Calculated properties

With r2SCAN+D3(BJ), we obtain for SiSbTe3 (space group R-3) a cell parameter a of 7.199 Å, a lattice parameter c of 21.63 Å, a mass density of 5.465 g/cm3, a nearest-neighbor distance averaged over all atoms of 2.592 Å and an average layer-to-layer distance of 7.211 Å. Experiment gives it a = 7.167, c = 21.186 Å (single crystal, 293 K, single-crystal X-ray diffraction).

With r²SCAN, we obtain for a substitutional barium impurity at the cesium site (Ba_Cs) in cesium lithium hafnium selenide (Cs2Li2HfSe4) (space group C222) (sublattice concentration 1/8) a cell parameter a of 6.326 Å, a b-axis length of 14.12 Å, a lattice parameter c of 6.343 Å, a mean dopant-site bond length (CN = 16) of 3.976 Å and a per-atom volume change ΔV/V0 of -2.125 %.